Simulation summary

[GW (G₀W₀@PBE)] antifluorite Na₂Se in Fm3̄m, (110) plane strained biaxially by +1%: calculated direct band gap = 3.548 eV
[MEAM (force field)] cubic diamond (C), [001] axis strained by +1.6%, remaining dimensions unchanged: minimum optical phonon frequency ω_min at the Γ point (imaginary modes negative) = 692.1 cm-1
[GW (G₀W₀@PBEsol)] KYS2 in R-3m: calculated VBM–CBM gap = 3.71 eV; vs measured: KYS2 (R-3m): band gap = 4.01 eV (doped, band edge in photoluminescence excitation)
[HSE06@PBE] half-Heusler LiZnAs in F4̄3m, (001) plane strained biaxially by -3%: calculated direct band gap = 1.686 eV; vs measured: unstrained LiZnAs (F-43m): band gap = 1.51 eV (300 K, optical absorption edge)
[DFT-PBEsol] Ba₂Mg₄BiAs₃ in Cm: transverse elastic wave velocity in the polycrystal = 2.538 km s⁻¹, Debye temperature (elastic) = 275.0 K, harmonic mean of the directional hole effective masses = 0.204 m_e
[DFT-HSE06] ordered Sc₀.₅Al₀.₅N in P4̄m2: calculated VBM–CBM gap = 3.39 eV
[PET-MAD-S 1.6 (machine-learned potential)] W₂BSi in P6̄m2: G_Hill = 140.3 GPa, Young's modulus E in the Hill approximation = 352.6 GPa, second-order elastic constant C11 = 366.4 GPa, second-order elastic constant C12 = 127.4 GPa, second-order elastic constant C13 = 200.9 GPa, second-order elastic constant C33 = 412.1 GPa
[PET-OMat-S (machine-learned potential)] ordered Ti₀.₅Hf₀.₅C in P4/mmm: second-order elastic constant C44 = 145.6 GPa, Poisson's ratio (Voigt–Reuss–Hill average) = 0.221, polycrystalline longitudinal elastic wave velocity vl = 7.015 km s⁻¹, transverse elastic wave velocity in the polycrystal = 4.198 km s⁻¹, Debye temperature (elastic) = 613.3 K
[DFT-PBEsol] CsK3F4 in Pm-3m: me* = 0.50 m_e
[LAK] chalcopyrite CuGaTe₂: calculated direct band gap = 1.007 eV; vs measured: band gap = 1.23 eV (chalcopyrite)
[DFT-r2SCAN] LaScO₃ in P6̄m2: cell volume per atom = 18.7 Å3/atom; vs measured: LaScO3 (Pnma): volume = 13.31 Å³/atom (diffraction)
[MS2] ordered Si₀.₅Ge₀.₅O₂ in Cmmm: cell volume per atom = 8.6 Å3/atom